DFT results

compound; space group; experiment; functional; volume [Å³/atom]
Sc2AlInN4; Cm; -; PBE; 11.2
Ge2SeTe; Cm, #8; -; r2SCAN; 25.8
NiGa2Se4; I-42m; -; PBE; 24.4
Ti2Hf; C2/m, #12; -; PET-OMat-S (machine-learned potential); 19.1
YLaO2I2; Imma, #74; -; r²SCAN+D3(BJ); 25.2
cuprite-type silver oxide; -; volume = 17.98 Å³/atom (diffraction); PBE; 18.6
MnP-type palladium monogermanide; Pnma, #62; volume = 15.75 Å³/atom (diffraction); PBE; 16.5
cesium germanium iodide; P4/mbm, #127; CsGeI3 (R3m): volume = 42.79 Å³/atom (293 K, diffraction); PBE; 43.3
silver; Fm-3m, #225; volume = 17.06 Å³/atom (diffraction); LDA; 16.1
Sb2OTe2; C2/m, #12; -; SevenNet-0+D3(BJ) (machine-learned potential); 26.2
sodium chromium disulfide; P-3m1, #164; NaCrS2 (R-3m): volume = 17.77 Å³/atom (300 K, diffraction); MACE-MPA-0 (machine-learned potential); 18.4
La2RbCsSi8; C2, #5; -; PBEsol; 23.5
SnGeSb4Se8; Cm; -; PET-OMAD-S+D3(BJ) (machine-learned potential); 24.4
diamond-cubic Ge; Fd-3m; volume = 22.64 Å³/atom (298 K, diffraction); r²SCAN+rVV10; 22.8
lanthanum monoiodide; P6_3/mmc, #194; volume = 32.46 Å³/atom (diffraction); PBE; 33.3
ZnCd3S2Se2; Fmm2; -; Stillinger-Weber (force field); 24.9
In3PAsSb; Imm2, #44; -; MACE-MPA-0+D3(BJ) (machine-learned potential); 29.6
Si4C3Sn; P3m1, #156; -; PET-MAD-S 1.6 (machine-learned potential); 13.8
Ca2Sr2AsPBr2; I4/mmm, #139; -; PET-OMAD-S+D3(BJ) (machine-learned potential); 26.5
NbKS3; R3m, #160; -; PET-MAD-S 1.6 (machine-learned potential); 23.8
TiHf3Se8; C2/m, #12; -; PBE+D3(BJ); 23.4
TiRuO4; Cmmm, #65; -; PBE; 10.8
rutile tin dioxide; P4_2/mnm, #136; volume = 11.92 Å³/atom (diffraction); PBE+D3; 12.7
HgCdCr12Ge2; Fm-3, #202; -; PBEsol; 12.4